Computed values

TaHfCN [P3m1], on the lattice of TaNbCN
functional: PBEsol
lowest zone-center optical phonon frequency (negative if imaginary): 103.6 cm-1

cubic double perovskite WMgBa2O6, +1.6% biaxial strain parallel to (001)
functional: PBEsol
lowest zone-center optical phonon frequency (negative if imaginary): 103.8 cm-1
average electronic part of the relative permittivity: 4.585
long-wavelength refractive index n∞ averaged over polarisation directions: 2.141
extraordinary minus ordinary refractive index: -0.006

NbTaN2 [P-6m2]
functional: PET-MAD-S 1.6 (machine-learned potential)
lowest zone-center optical phonon frequency (negative if imaginary): 152.4 cm-1

HgAgClBr [P3m1]
functional: PET-OMat-S (machine-learned potential)
lowest zone-center optical phonon frequency (negative if imaginary): 10.17 cm-1

Ni2FeMn [I-4m2]
functional: PET-OMat-S (machine-learned potential)
lowest zone-center optical phonon frequency (negative if imaginary): 205.3 cm-1

TaHfC2 [P4/mmm]
functional: PBEsol
lowest zone-center optical phonon frequency (negative if imaginary): 162.5 cm-1

Ge2Si [C2/m], P = 8 GPa
functional: PET-OMat-S (machine-learned potential)
lowest zone-center optical phonon frequency (negative if imaginary): 78.71 cm-1

SnPd2Li [Fm-3m]
functional: r2SCAN
lowest zone-center optical phonon frequency (negative if imaginary): 111.3 cm-1

Cd2SSe [R3m], +1.5% biaxial strain in the (0001) plane
functional: PBEsol
lowest zone-center optical phonon frequency (negative if imaginary): 38.11 cm-1

NbKCl6 [F-43m]
functional: PBE+D3(BJ)
lowest zone-center optical phonon frequency (negative if imaginary): -27.13 cm-1

B4 MgSe
functional: PBEsol
lowest zone-center optical phonon frequency (negative if imaginary): 53.91 cm-1

NbS2, sheet, on the lattice of NbSe2
functional: SevenNet-l3i5 (machine-learned potential)
lowest zone-center optical phonon frequency (negative if imaginary): 211.8 cm-1

zinc-blende GaSb [F-43m], -4.5% biaxial strain in the (111) plane
functional: CHGNet 0.3.0+D3(BJ) (machine-learned potential)
lowest zone-center optical phonon frequency (negative if imaginary): 132.4 cm-1

trigonal Te [P3121], +2% biaxial strain parallel to (0001)
functional: PBE+D3(BJ)
lowest zone-center optical phonon frequency (negative if imaginary): 81.69 cm-1

tetragonal BaTiO3 [P4mm], +1.2% uniaxial strain along [110]
functional: PBEsol
lowest zone-center optical phonon frequency (negative if imaginary): -166.0 cm-1
average electronic part of the relative permittivity: 6.277
long-wavelength refractive index n∞ averaged over polarisation directions: 2.505
experimental value: unstrained BaTiO3 (P4mm): refractive index 2.365 (at 546 nm); unstrained BaTiO3 (tetragonal perovskite, P4mm): electronic permittivity 5.3 (single crystal, ellipsometry)

ZnSnTe2, atomically thin sheet, -1.5% equibiaxial in-plane strain
functional: PBEsol
lowest zone-center optical phonon frequency (negative if imaginary): 25.31 cm-1

Pb2CGe [P-4m2]
functional: r2SCAN
lowest zone-center optical phonon frequency (negative if imaginary): 48.05 cm-1

HgPbS2 [R-3m]
functional: PET-MAD-S 1.6 (machine-learned potential)
lowest zone-center optical phonon frequency (negative if imaginary): 51.59 cm-1

NiRu [P4/mmm], +3% uniaxial strain parallel to [100]
functional: PBEsol
lowest zone-center optical phonon frequency (negative if imaginary): 184.8 cm-1

Mo2W2S7Se [P3m1]
functional: SevenNet-l3i5+D3(BJ) (machine-learned potential)
lowest zone-center optical phonon frequency (negative if imaginary): 12.90 cm-1

SiI4 [P-43m]
functional: rev-vdW-DF2
lowest zone-center optical phonon frequency (negative if imaginary): 42.79 cm-1

Pb2TeS [R-3m], -1.5% biaxial strain parallel to (0001)
functional: PBE
lowest zone-center optical phonon frequency (negative if imaginary): 24.27 cm-1

Hf2LaKO6 [P4/mmm], P = 1.5 GPa
functional: PBEsol+D3(BJ)-ATM
lowest zone-center optical phonon frequency (negative if imaginary): -49.89 cm-1

NbHfN2 [P-6m2]
functional: PET-MAD-S 1.6 (machine-learned potential)
lowest zone-center optical phonon frequency (negative if imaginary): 156.2 cm-1

α-GeTe
functional: CHGNet 0.3.0 (machine-learned potential)
lowest zone-center optical phonon frequency (negative if imaginary): 44.88 cm-1

AlLaPAs [P3m1], in the InAlPAs lattice
functional: LDA
lowest zone-center optical phonon frequency (negative if imaginary): -42.91 cm-1

Pt2FeCrP2 [P-62m]
functional: PET-OMat-S (machine-learned potential)
lowest zone-center optical phonon frequency (negative if imaginary): -52.73 cm-1

K3CsCl4 [Pm-3m]
functional: PBE
lowest zone-center optical phonon frequency (negative if imaginary): 35.12 cm-1

Si3C5 [P-43m], -0.75% biaxial strain in the (001) plane
functional: WC
lowest zone-center optical phonon frequency (negative if imaginary): 376.6 cm-1

Sn3Se2Te [P-3m1], +1.5% biaxial strain parallel to (0001)
functional: PBE
lowest zone-center optical phonon frequency (negative if imaginary): -56.14 cm-1

PbHfSr2O6 [P4/mmm]
functional: MACE-MPA-0 (machine-learned potential)
lowest zone-center optical phonon frequency (negative if imaginary): -88.11 cm-1

SnSi3C4 [P-43m], +0.5% uniaxial strain parallel to [111]
functional: PET-MAD-S 1.6 (machine-learned potential)
lowest zone-center optical phonon frequency (negative if imaginary): 232.0 cm-1